As measured, unstrained Ca3WO6 (P21/c) has a highest zone-centre phonon of 811 cm⁻¹ (powder, Raman).
Q: What does HSE06 hybrid DFT give for Ca₃WO₆ in P2₁/c (+2.4% equibiaxial strain in (100)) (remark: without LO-TO splitting)?
A: The highest zone-center phonon is 810 cm-1.